wurtzite InN (space group P63mc) / PBEsol / atomic volume 15.4 Å³ per atom; vs experiment: volume = 15.39 Å³/atom (diffraction)
Au (space group Fm-3m), at 12 GPa / PBEsol / atomic volume 16.1 Å³ per atom; vs experiment: Au (Fm-3m) at ambient pressure: volume = 16.96 Å³/atom (diffraction)
cristobalite-type BPO4 (space group I-4) / PET-OMAD-S (machine-learned potential) / Voigt–Reuss–Hill shear modulus 59.75 GPa / Hill Young's modulus E_H 131.9 GPa / elastic stiffness c11 143.8 GPa / elastic stiffness c12 -38.52 GPa / elastic stiffness c13 41.99 GPa / elastic stiffness c33 153.8 GPa
FeNbSb half-Heusler, at 12 GPa / PBEsol (remark: without LO-TO splitting) / ω_max(Γ) 301 cm-1
ordered In0.5Al0.5P (space group P3m1), +1.6% biaxial strain in the (0001) plane / HSE06@PBE / theoretical direct band gap 2.221 eV; vs experiment: In0.5Al0.5P (alloy, F-43m): smallest direct gap = 2.61 eV (film, 6e+17 carriers per cm³, p-type cladding layer in laser structure, photoreflectance)
ordered Mg0.5Hg0.5S (space group P-4m2) / PBEsol (remark: doubtful) / average high-frequency dielectric constant 6.444 / direction-averaged CLTE at room temperature 2.221 ×10⁻⁶ K⁻¹ / orientationally averaged refractive index in the long-wavelength limit 2.538
C2HfSi (space group P-4m2) / PW91 / wavenumber of the lowest-lying optical phonon at the Brillouin zone centre (negative if imaginary) 216.2 cm-1
Bi2Ga2InP (space group I-4m2) / PET-OMat-S (machine-learned potential) / E_form 0.01 eV atom⁻¹
Ge2Si (space group I41/amd), +3% biaxial strain in the (001) plane / PET-OMAD-S (machine-learned potential) / atomic volume 22.4 Å³ per atom
InN3Sc2 (space group P-3m1) / PBE / electron effective mass 0.52 mₑ
galena (PbS) / LDA / atomic volume 24.9 Å³ per atom; vs experiment: volume = 26.15 Å³/atom (diffraction)
NTi2Y (space group P63/mmc), on the lattice of Ti2InN / PBEsol / ⟨d_NN⟩ 2.290 Å / average nearest-neighbor distance at the 12-coordinate Y site 3.020 Å